Simulation summary

Task: estimate the r²SCAN+rVV10 result for Hf₅ZnTe₂ [I4/mcm].
Answer: density ρ 12.45 g/cm3, energy relative to the most stable decomposition products 49 meV/atom, cohesion energy 5.49 eV per atom and DOS at the Fermi level 0.52 per eV per atom

Task: estimate the DFT-r2SCAN result for Sr₃CdTiN₄ [P4/nmm].
Answer: average volume per atom 18 Å³ per atom

Task: estimate the DFT-r2SCAN result for Li₂Mg(CO₃)₂ [R3̄].
Answer: formation energy from the elements -2.1 eV per atom

Q: What does r²SCAN+U give for BaBeCoO₄ [P6₃]?
A: The magnetization M is 0.0 μB/atom.

Q: What does DFT-r2SCAN give for GdMnAu₂ [R3̄m]?
A: The bulk modulus B is 91 GPa.

Task: estimate the r²SCANh result for Na₃ZnAlS₄ [I4₁cd].
Answer: computed minimum vertical gap between the valence and conduction bands 4.03 eV, density ρ 2.51 g/cm3 and energy relative to the most stable decomposition products -4 meV/atom

Q: What does DFT-HSE06 give for BOF [P3m1]?
A: The computed minimum vertical gap between the valence and conduction bands is 11.02 eV.

Task: estimate the a learned potential, on a structure that the potential relaxed and DFT didn't result for Bi₂Co₃O₈ [R3̄m].
Answer: volume after relaxation with a machine-learning interatomic potential instead of DFT 11.90 Å³ per atom, energy of formation ΔEf from a machine-learned interatomic potential at the geometry optimized with that potential rather than DFT -1.145 eV per atom and machine-learned force field energy above the hull of competing phases (MLFF-optimised geometry, not optimised by DFT) 85 meV/atom

Q: What does DFT-r2SCAN give for Sr₃Tm₂O₆ [R3]?
A: The density ρ is 6.49 g/cm3 and the energy relative to the most stable decomposition products is 85 meV/atom.

Q: What does DFT-PBE give for CeMg₂Si₂ [P4/mmm]?
A: The density ρ is 3.91 g/cm3, the energy relative to the most stable decomposition products is -9 meV/atom, the cohesion energy is 3.73 eV per atom and the DOS at the Fermi level is 0.92 per eV per atom.

Task: estimate the DFT-HSE06 result for Ba₂Lu₂O₅ [Pbam].
Answer: formation energy from the elements -3.2 eV per atom

Q: What does DFT-PBE give for Zr6RuTe2 [P-62m]?
A: The magnetization M is 0.0 μB/atom.

Task: estimate the r²SCAN+U result for Cr₃VO₆ [R3].
Answer: magnetization M 0.1 μB/atom

Q: What does DFT-PBE give for La3Mg3Ag2Zn [P-62m]?
A: The density ρ is 5.42 g/cm3, the energy relative to the most stable decomposition products is 3 meV/atom, the cohesion energy is 2.87 eV per atom and the DOS at the Fermi level is 0.95 per eV per atom.

Task: estimate the DFT-PBE result for Sr₂NCl [R3̄m].
Answer: formation energy from the elements -1.4 eV per atom

Task: estimate the r²SCAN+rVV10 result for TiMo [Pm-3m].
Answer: magnetization M 0.0 μB/atom

Q: What does r²SCAN+rVV10 give for Ta₃I₇ [C2/m]?
A: The average volume per atom is 34 Å³ per atom.
In the lab, Ta3I7 (Cmce) shows a volume of 33.87 Å³/atom (diffraction).

Q: What does r²SCAN+rVV10 give for HgMnCl₄ [R3̄m]?
A: The density ρ is 4.58 g/cm3, the energy relative to the most stable decomposition products is 24 meV/atom and the cohesion energy is 2.81 eV per atom.

Task: estimate the DFT-PBE result for Na2MnCl6 [P42/mnm].
Answer: average volume per atom 26 Å³ per atom

Task: estimate the DFT-r2SCAN result for Rb₂BaHfO₄ [P2/c].
Answer: density ρ 6.25 g/cm3 and cohesion energy 5.34 eV per atom

Task: estimate the DFT-r2SCAN result for AcCdInO₄ [Pnma].
Answer: average volume per atom 15 Å³ per atom

Task: estimate the DFT-HSE06 result for Rb₂AgInBr₆ [P2₁/c].
Answer: computed bandgap 2.0 eV

Q: What does r²SCAN+rVV10 give for RbVS₂ [C2/c]?
A: The average volume per atom is 27 Å³ per atom.

Q: What does DFT-r2SCAN give for ThPtGe [P6₃mc]?
A: The incompressibility is 136 GPa, the shear modulus μ is 48 GPa and the Young's modulus of elasticity is 129 GPa.

Q: What does r²SCAN+U give for CrV₅O₆ [R3̄m]?
A: The magnetization M is 0.0 μB/atom.

Task: estimate the DFT-r2SCAN result for BaSrTh₂O₆ [R32].
Answer: computed minimum vertical gap between the valence and conduction bands 4.16 eV

Task: estimate the DFT-PBE result for LiTa₂Os₅B₂ [P4/mbm].
Answer: average volume per atom 13 Å³ per atom

Q: What does PBEsol+DMFT at 600 K give for K₃CrF₆ [Fm3̄m] (double counting: following, kelvin: 600)?
A: The magnetic-ion contribution to the states at the poorer edge of the DMFT gap (0 if there is no gap or a wide band sets it) is 88 % and the average long-lived magnetic moment of the Cr atoms from DMFT is 2.9 μB.

Task: estimate the r²SCAN+U result for Cs3NiO2(O2)2 [P-1].
Answer: average volume per atom 23 Å³ per atom

Task: estimate the r²SCAN+U result for LiCrGeO4 [P4122].
Answer: magnetization M 0.0 μB/atom

Q: What does DFT-r2SCAN give for KMo2Cl7 [C2]?
A: The maximum spin polarization of the current over all directions is 0.0 %, the maximum altermagnetic splitting ΔE_max is 0.00 eV, the mean altermagnetic band splitting is 0.000 eV and the altermagnetic (AM) stabilisation energy ΔE = min(E_non-AM) − min(EAM) is -2.3 meV per magnetic atom.

Q: What does DFT-HSE06 give for chalcostibite CuSbS₂?
A: The computed minimum vertical gap between the valence and conduction bands is 1.68 eV.
In experiments on it, the smallest direct gap is 1.6 eV (300 K, optical absorption).